DFT results

| Formula | Space group | Case | Functional | Cell volume per atom [A^3/atom] | lab value |
|---|---|---|---|---|---|
| TiPdZn2 | Fm-3m | - | AM05 | 13.8 | - |
| CsKF2 | R-3m | - | LDA | 20.7 | - |
| NiAl4 | C2/m | at 10 GPa | EAM (force field) | 14.0 | - |
| half-Heusler NbFeBi | - | - | BLYP | 19.7 | - |
| 21R-carborundum | - | +0.8% biaxial strain in the (0001) plane | PBEsol | 10.5 | unstrained SiC (P3m1): volume 10.35 Å³/atom (diffraction) |
| Ba2ZrTiO6 | P4mm | +3% biaxial strain in the (110) plane | PET-OMAD-S (machine-learned potential) | 14.2 | - |
| HfMo3O8 | Immm | - | SevenNet-l3i5 (machine-learned potential) | 12.3 | - |
| LaFeSi | P4/nmm | - | PET-MAD-S 1.6 (machine-learned potential) | 20.6 | - |